Simulation summary

Cr2Ge4SeTe5 [C2/m] by SevenNet-0 (machine-learned potential) => G_Hill 27.43 GPa, VRH Young's modulus 68.70 GPa, νH 0.252, polycrystalline P-wave velocity 3.689 km s⁻¹, polycrystalline transverse sound velocity 2.124 km s⁻¹, elastic Debye temperature θD 239.2 K
WPd3Rh5 intermetallic [Imm2] by SevenNet-l3i5 (machine-learned potential) (remark: without LO-TO splitting) => highest optical phonon frequency at Γ 204 1/cm
lanthanum aluminum silicide LaAl2Si2 [P-3m1] by optB88-vdW => E_f -0.46 eV per atom
HfGeSn2Se8 [P-1] by r2SCAN+D3(BJ) => E_f -0.59 eV per atom
SrCa7Ni4 intermetallic [P1], (100) plane strained biaxially by +3% by r²SCAN => electronic density of states near the Fermi level (within about 0.4 eV) 0.804 states/eV per atom, E_strained − E_unstrained 6.845 meV atom⁻¹, average in-plane stress (tensile positive) 1.114 GPa
germanium diselenide [Pa-3] by rev-vdW-DF2 => bulk modulus B0 44 GPa
NaLi2LaBi2 intermetallic [P-3m1] by PET-OMAD-S (machine-learned potential) => G_Hill 22.13 GPa, VRH Young's modulus 54.07 GPa, c11 67.51 GPa, c12 15.83 GPa, c13 18.96 GPa, c33 50.61 GPa
SrO6Br2 [C2/c] by SevenNet-0 (machine-learned potential) => bulk modulus B0 26 GPa
TaIrCu4 intermetallic [F-43m] by DFT-LDA => frequency of the lowest Γ-point optical mode (negative values denote imaginary frequencies) 110.9 1/cm
Tl3SeO4F [I4/mcm] by CAM-B3LYP => computed lowest direct band-gap energy E_dir 7.113 eV
Ga3Sn2 intermetallic [R-3m] by GGA-PBEsol (remark: without LO-TO splitting) => highest optical phonon frequency at Γ 170 1/cm
C7H6Cl4N2O2 [Cc], at 8 GPa by r2SCAN+D3(BJ) (remark: doubtful) => CBM effective mass 2.03 m_e
cadmium mercury sulfide CdHg3S4 [P-43m], at the lattice parameters of MgHg3S4 by GGA-PBEsol => G_Hill 14.42 GPa, VRH Young's modulus 40.40 GPa, c11 78.06 GPa, c12 63.18 GPa, c44 22.41 GPa, νH 0.401
Ta3Mn7FeAl intermetallic [P3m1] by r²SCAN => E_f -0.04 eV per atom
VSn3S4Te4 [P3m1] by r2SCAN+rVV10 => net spin moment 0.10 μ_B/atom
TiCr5Al2 intermetallic [P-4m2] by PET-OMat-S (machine-learned potential) => c44 66.72 GPa, νH 0.263, polycrystalline P-wave velocity 6.362 km s⁻¹, polycrystalline transverse sound velocity 3.606 km s⁻¹, elastic Debye temperature θD 509.6 K
silver metasilicate [P212121], uniaxial strain ε = -1.6% along [010] by r²SCAN => average volume per atom 13.4 Å³/atom; vs observed: unstrained Ag2SiO3 (P212121): volume 13.35 Å³/atom (diffraction)
SnCl3Br [Pmn21], at 1 GPa by TASK => hole conductivity effective mass (directional harmonic mean) 2.156 m_e
WCu3 intermetallic [Immm] by r²SCAN => average volume per atom 12.6 Å³/atom
lanthanum palladium germanide La3Pd2Ge4 [C2/m], uniaxial strain ε = -1% along [010] by GGA-PBEsol => electronic density of states near the Fermi level (within about 0.2 eV) 0.547 states/eV per atom, E_strained − E_unstrained 0.717 meV atom⁻¹, σ (uniaxial, tension positive) -0.942 GPa
rubidium potassium sulfide RbKS5 [Cm] by MACE-MPA-0 (machine-learned potential) => average volume per atom 33.4 Å³/atom
cesium nickel oxide CsNiO2 [Cmcm], in the ferromagnetic phase by GGA-PBEsol => average volume per atom 21.3 Å³/atom
In4N2PAs [Cm] by r²SCAN => electronic density of states near the Fermi level (within about 0.2 eV) 0.132 states/eV per atom
hafnium zirconium oxide Hf3ZrO8 [P-4m2], (110) plane strained biaxially by -2% by GW (G0W0 from PBE) => computed lowest direct band-gap energy E_dir 5.934 eV